DFT results

| formula | space group | method | remark | volume [Å³ per atom] | lab value |
|---|---|---|---|---|---|
| orthorhombic iron(III) oxychloride (FeOCl) | Pmmn | rVV10 | not the ground state | 16.1 | volume 16.47 Å³/atom (diffraction) |
| rhombohedral nickel trialuminide (NiAl3) | R-3m | PBEsol | - | 14.2 | - |
| trigonal MgCdTe2 | P3m1 | CHGNet 0.3.0 (machine-learned potential) | - | 35.3 | - |
| orthorhombic SiGeO4 | C2221 | r2SCAN | - | 14.3 | - |
| monoclinic In5GaAsN5 | Cm | PBE | - | 17.1 | - |
| L1₁-ordered PtCu | - | PET-MAD-S 1.6 (machine-learned potential) | - | 13.6 | - |
| HfPtS4 | C2/m | PET-OMat-S+D3(BJ) (machine-learned potential) | - | 20.0 | - |
| AlInGa2Sb4 | P-42m | r2SCAN | - | 30.5 | - |
| B2 CoFe | Pm-3m | MEAM (force field) | - | 11.7 | volume 11.66 Å³/atom (diffraction) |
| triclinic SnPbSi3Ge5 | P1 | PBEsol | - | 24.2 | - |
| orthorhombic Cd4ZnS3Se2 | Imm2 | PET-OMAD-S (machine-learned potential) | - | 24.7 | - |
| 3R-tungsten(IV) sulfide | - | LDA | - | 17.1 | volume 17.74 Å³/atom (diffraction) |